First-principles data

Sr4GaON3 [Pbca] was studied in r²SCAN, where its volume equals 17.7 Å³/atom. Experimentally, it has a volume of 18.52 Å³/atom (150 K, diffraction).

rhombohedral In6IrO12 [R-3, no. 148] was studied in Boltzmann equation in r2SCAN (remark: without scattering by spins), where its ratio of the best direction's lattice thermal conductivity to the worst's at 300 K by the Boltzmann equation in r2SCAN equals 1.38, its lattice thermal conductivity in its worst direction at 300 K by the Boltzmann equation in r2SCAN equals 3.36 W/(m K) and its mean lattice thermal conductivity in r2SCAN at 300 K equals 3.79 W/(m K).

monoclinic As2O7Sr2 [C2/m, no. 12] was studied in r²SCAN, where its density equals 4.06 g/cm³, its energy above competing phases equals 38 meV/atom and its cohesive energy equals 4.90 eV/atom.

rhombohedral ordered Mg0.8Hg0.2S [R3m, no. 160] was studied in r2SCANh, where its theoretical band gap equals 2.30 eV.

Within r²SCAN, monoclinic BaO4 [C2/c, no. 15] (remark: the magnetic order is undecided) is found to have a largest atomic moment of 0.42 μB, a magnetisation of 0.32 T, a size of the spin polarisation at Fermi level of 100 % and a lead of parallel spins over the best other order of 3 meV per magnetic atom.

CuPt-ordered Ga0.5Al0.5As [R3m, no. 160] was studied in r2SCAN+rVV10, where its lattice thermal conductivity along a at 300 K by the Boltzmann equation in r2SCAN equals 46.19 W/(m K), its lattice thermal conductivity along b at 300 K by the Boltzmann equation in r2SCAN equals 46.19 W/(m K), its lattice thermal conductivity along c at 300 K by the Boltzmann equation in r2SCAN equals 39.65 W/(m K), its free path beyond which half of the heat is carried at 300 K by the Boltzmann equation in r2SCAN equals 187.4 nm, its mean lattice thermal conductivity with one isotope of each element at 300 K by the Boltzmann equation in r2SCAN equals 44.81 W/(m K) and its share of the heat-carrying phonons' scattering that is by four-phonon collisions at 300 K by the Boltzmann equation in r2SCAN equals 10.3 %. As measured, Ga0.5Al0.5As (alloy, F-43m) has a thermal conductivity of 11 W/(m K) (alloy).

Within r2SCAN+rVV10, the (102) surface of chalcopyrite MgSnAs2 [I-42d] is found to have a surface energy of 0.79 J/m2.

Within strained cells' stresses (r2SCAN), tetragonal ordered Mg0.875Cd0.0625Zn0.0625O [P4/mmm, no. 123] is found to have a longitudinal modulus, as AMSET was given it of 325 GPa.